{"compound": "rhombohedral RbCl3", "space_group": "R-3m", "method": "r2SCAN+rVV10", "remark": "without LO-TO splitting", "highest Γ-point phonon frequency [cm^-1]": 278}
{"compound": "cubic TlHgTaF6", "space_group": "F-43m", "method": "r²SCAN", "remark": "without LO-TO splitting", "highest Γ-point phonon frequency [cm^-1]": 685}
{"compound": "tetragonal K2ZnGeS4", "space_group": "I-4", "method": "r²SCAN", "remark": "without LO-TO splitting", "highest Γ-point phonon frequency [cm^-1]": 387}
{"compound": "monoclinic SiAsBr", "space_group": "P2_1/m", "method": "r2SCAN+rVV10", "remark": "without LO-TO splitting", "highest Γ-point phonon frequency [cm^-1]": 543}
{"compound": "monoclinic NaScF4", "space_group": "Cc", "method": "r²SCAN", "remark": "without LO-TO splitting", "highest Γ-point phonon frequency [cm^-1]": 546}
{"compound": "zeta-Nb2O5", "experimental value": "highest zone-centre phonon 935 cm⁻¹ (B, 298 K)", "method": "HSE06", "remark": "without LO-TO splitting", "highest Γ-point phonon frequency [cm^-1]": 966}
{"compound": "ZrCl4", "space_group": "Fdd2", "method": "r2SCAN+D4", "remark": "without LO-TO splitting", "highest Γ-point phonon frequency [cm^-1]": 405}
{"compound": "Bi2GeSe4", "space_group": "R-3m", "method": "r2SCAN+rVV10", "remark": "without LO-TO splitting", "highest Γ-point phonon frequency [cm^-1]": 187}
{"compound": "trigonal BaCoIO6", "space_group": "P312", "method": "r²SCAN", "remark": "without LO-TO splitting", "highest Γ-point phonon frequency [cm^-1]": 697}
{"compound": "BaTiO3", "space_group": "C2221", "experimental value": "BaTiO3 (P4mm): highest zone-centre phonon 515 cm⁻¹ (single crystal, Raman)", "method": "r²SCAN", "remark": "without LO-TO splitting", "highest Γ-point phonon frequency [cm^-1]": 782}
{"compound": "tetragonal Tb2Mg3Si3O12", "space_group": "I4_1/acd", "method": "r²SCAN", "remark": "without LO-TO splitting", "highest Γ-point phonon frequency [cm^-1]": 1017}
{"compound": "orthorhombic YO(IO3)", "space_group": "Pca2_1", "method": "r²SCAN", "remark": "without LO-TO splitting", "highest Γ-point phonon frequency [cm^-1]": 797}